tetragonal TaNi₄Al₅ (P4/mmm) by PBEsol → V/N 12.6 Å³/atom
tetragonal Mn₂IrRh₂PtAl₂ (P-4m2), ordering with P-4m2 symmetry, 100% of pairs unlike by r2SCAN → density of states within about 0.4 eV of the Fermi energy 0.237 states/eV per atom, spin polarisation of the electronic states near the Fermi level 54.79 %, maximum site-projected spin moment 3.917 μB
hexagonal UHg₂ (P6/mmm), (0001) biaxial strain, ε∥ = +3.6%, ε⊥ = 0 by r2SCAN → density of states within about 0.2 eV of the Fermi energy 0.924 states/eV per atom, average vF 3.394 10⁵ m/s, spin polarisation of the electronic states near the Fermi level 33.62 %, maximum site-projected spin moment 2.749 μB, E_strained − E_unstrained 59.72 meV per atom, mean biaxial stress (tension positive) 6.075 GPa
tetragonal Rh₂Pd₂SbAs (P4mm), +1% [110] uniaxial strain by PBEsol → V/N 16.3 Å³/atom
eta2-AlCu by PET-OMat-S (machine-learned potential) → V/N 14.0 Å³/atom [measured: volume 14.03 Å³/atom (diffraction)]
cubic Ta (Fd-3m) by WC → density of states within about 0.2 eV of the Fermi energy 1.103 states/eV per atom
monoclinic C₈H₅NiS₅ (P2₁), 3 GPa by PBEsol+SOC → maximum site-projected spin moment 0.322 μB, largest single-atom μ_orb (magnitude) 0.020 μB
monoclinic YCuGeS₃ (P2₁/m) by PBEsol (remark: without LO-TO splitting) → maximum zone-center phonon frequency (no LO-TO splitting) 308 cm^-1